{"compound": "Ba2 F1 O3 Y1", "space_group": "P4/nmm, tetragonal", "method": "HSE06", "calculated largest Eg near the Fermi energy [eV]": 4.974, "calculated E_LUMO − E_HOMO [eV]": 4.974}
{"compound": "LaScSe2", "space_group": "R-3m", "system": "(11-20) surface, 11.9 Å film", "method": "r²SCAN", "electron work function [eV]": 2.55}
{"compound": "Ca2 Ge1 Ir2 Si1", "space_group": "P4mm, tetragonal", "system": "neutral vacant Ge site (VGe), 24-atom cell", "method": "r²SCAN", "average outward displacement of the defect's nearest neighbors [angstrom]": -0.007, "maximum change in position of a host atom [angstrom]": 0.135}
{"compound": "Br6 Cl1 I1 Mg2 Rb4", "space_group": "C2/m, monoclinic", "method": "PET-OMAD-S (machine-learned potential)", "compression modulus [GPa]": 17}
{"compound": "C2 Cu1 Sb1 Sc4", "space_group": "P-6m2, hexagonal", "system": "Pb substitutional on Sb (PbSb), 1 in 4", "method": "PBEsol", "remark": "doubtful: this method may have relaxed the cell to another structure than the given one", "density of electronic states g(E) within roughly 0.4 eV on either side of the Fermi level [states/eV per atom]": 0.475}
{"compound": "Ga2 Sb1 Zr5", "space_group": "Fmmm, orthorhombic", "system": "Sn substitutional on Sb (SnSb), 1 in 4", "method": "BEEF-vdW", "ΔE_sub [eV]": 0.66}
{"compound": "Cu4 Ni1 S7 Si2", "space_group": "P1, triclinic", "system": "Ag substitutional on Cu (AgCu) (site 2 of 2), 1 in 8", "method": "HSE06", "net magnetic moment of the simulation cell (spin only) [μ_B]": 4, "maximum spin magnetic moment on a single atom [μ_B]": 1.460}
{"compound": "Ga3 Pt1 Zr4", "space_group": "Pmm2, orthorhombic", "system": "Au substitutional on Pt (AuPt), 1 in 4", "method": "r²SCAN", "ΔE_sub [eV]": 1.15}
{"compound": "Ag5 Au4(110)", "space_group": "I4/mmm, tetragonal", "system": "6.1 Å film", "method": "WC", "remark": "doubtful: it includes the strain energy of another functional's geometry", "E_surf [J/m²]": 1.18}
{"compound": "orthorhombic perovskite CdSnO3", "system": "Si substitutional on Sn (SiSn), 1 in 8", "method": "HSE06", "calculated largest Eg near the Fermi energy [eV]": 2.558, "calculated E_LUMO − E_HOMO [eV]": 2.558, "observed": "undoped CdSnO3 (Pnma): band gap = 3.0 eV (powder)"}
{"compound": "Ag2 Pd3 Y3", "space_group": "P63/mcm, hexagonal", "system": "neutral Y-on-Pd antisite defect (YPd), 32-atom cell", "method": "PBEsol", "density of electronic states g(E) within roughly 0.4 eV on either side of the Fermi level [states/eV per atom]": 0.642}
{"compound": "Ca2 Pt2 Sn1", "space_group": "C2/m, monoclinic", "method": "PBEsol", "density of electronic states g(E) within roughly 0.4 eV on either side of the Fermi level [states/eV per atom]": 0.470}
{"compound": "Hf1 N6 Ta2 Zr3", "space_group": "Cm, monoclinic", "system": "Cl substitutional on N (ClN) (next to 2 Hf, 2 Ta and 2 Zr), 1 in 18", "method": "r²SCAN", "remark": "doubtful", "ΔE_sub [eV]": 4.89}
{"compound": "Al1 Ga3 N6 Sc2(100)", "space_group": "C2/m, monoclinic", "system": "13.6 Å film", "method": "HISS+SOC", "remark": "doubtful: it includes the strain energy of another functional's geometry", "E_surf [J/m²]": 2.42}
{"compound": "Pt3In7", "space_group": "Im-3m", "system": "Mn substituting for Pt, 1 in 12", "method": "HSE06", "remark": "doubtful", "net magnetic moment of the simulation cell (spin only) [μ_B]": 4.101}
{"compound": "Rh3 Sc2 Sn2", "space_group": "R3m, rhombohedral", "system": "Si substitutional on Sn (SiSn) (11-fold site), 1 in 8", "method": "r2SCAN+SOC", "density of electronic states g(E) within roughly 0.4 eV on either side of the Fermi level [states/eV per atom]": 0.403}
{"compound": "orthorhombic KNbO3", "system": "W substitutional on Nb (WNb), 1 in 6", "method": "r2SCAN+D3(BJ)-ATM", "ΔE_sub [eV]": 2.20}
{"compound": "Ga5 Ir1 Ti1", "space_group": "P4/mmm, tetragonal", "method": "HSE06", "E_f [eV/atom]": -0.45}
{"compound": "Ca3 Ga3 Ni2(010)", "space_group": "C2/m, monoclinic", "system": "6.1 Å film", "method": "PBEsol", "density of electronic states g(E) within roughly 0.2 eV on either side of the Fermi level [states/eV per atom]": 0.565}
{"compound": "CdGeP2 chalcopyrite", "system": "Pt substitutional on Cd (PtCd), 1 in 10", "method": "HSE06", "length of lattice vector a [angstrom]": 5.765, "c-axis lattice parameter [angstrom]": 10.64, "mean dopant-site bond length (CN = 4) [angstrom]": 2.350, "relative variation of the volume per atom [%]": -1.678}
{"compound": "B1 O2 Se1 Y1", "space_group": "Cmc21, orthorhombic", "method": "PBEsol", "remark": "without LO-TO splitting", "highest-frequency Γ mode without LO–TO splitting [cm-1]": 1477}
{"compound": "Al1 Ca1 Pt1 Sr1(11-20)", "space_group": "R3m, rhombohedral", "system": "10.8 Å film", "method": "TM", "electron work function [eV]": 3.05}
{"compound": "Cr1 Mo4 V8", "space_group": "C2/m, monoclinic", "method": "PBEsol", "density of electronic states g(E) within roughly 0.4 eV on either side of the Fermi level [states/eV per atom]": 1.048, "arithmetic mean of the Voigt and Reuss shear moduli [GPa]": 57.87, "Young's modulus (Voigt–Reuss–Hill average) [GPa]": 160.1, "VRH Poisson's ratio": 0.383, "longitudinal wave speed cL in a polycrystal [km/s]": 6.179, "polycrystalline transverse sound velocity [km/s]": 2.690}
{"compound": "La4 Po3 Te1", "space_group": "Pm-3m, cubic", "method": "PBEsol", "compression modulus [GPa]": 57}
{"compound": "Ba2 La1 Nb1 O6", "space_group": "C2/m, monoclinic", "system": "Sb substitutional on Nb (SbNb), 1 in 4", "method": "HSE06", "remark": "doubtful: it includes the strain energy of another functional's geometry", "ΔE_sub [eV]": 4.40}
{"compound": "Al10 Cu2 Pt3", "space_group": "I4/mmm, tetragonal", "method": "HSE06", "density of electronic states g(E) within roughly 0.4 eV on either side of the Fermi level [states/eV per atom]": 0.310}
{"compound": "GaPO2S2", "space_group": "P1", "system": "I substituting for S (site 1 of 2), 1 in 12", "method": "HSE06", "length of lattice vector a [angstrom]": 5.142, "unit-cell parameter b [angstrom]": 5.420, "c-axis lattice parameter [angstrom]": 5.693, "mean dopant-site bond length (CN = 2) [angstrom]": 2.663, "relative variation of the volume per atom [%]": 5.627}
{"compound": "Au4 Cu1", "space_group": "I4/mmm, tetragonal", "method": "r2SCAN+D4", "E_f [eV/atom]": -0.03}
{"compound": "Co5 Mn1 Ti4(110)", "space_group": "P4/mmm, tetragonal", "system": "6.2 Å film", "method": "r²SCAN", "remark": "doubtful", "magnetization M [Bohr magnetons per atom]": 0.63}
{"compound": "B1 Pd6 Si1 Sr2", "space_group": "C2/m, monoclinic", "system": "neutral H interstitial defect (H_i), 30-atom cell, from the pure elements", "method": "PBEsol", "E_form [eV]": -0.09}
{"compound": "Bi1 Ir1 Th1(110)", "space_group": "F-43m, cubic", "system": "12.0 Å film", "method": "HISS", "electron affinity [eV]": 3.56}
{"compound": "Cu1 Rh3", "space_group": "I4/mmm, tetragonal", "system": "neutral vacant Cu site (VCu), 32-atom cell, Cu-rich", "method": "r2SCAN+SOC", "E_form [eV]": 1.49}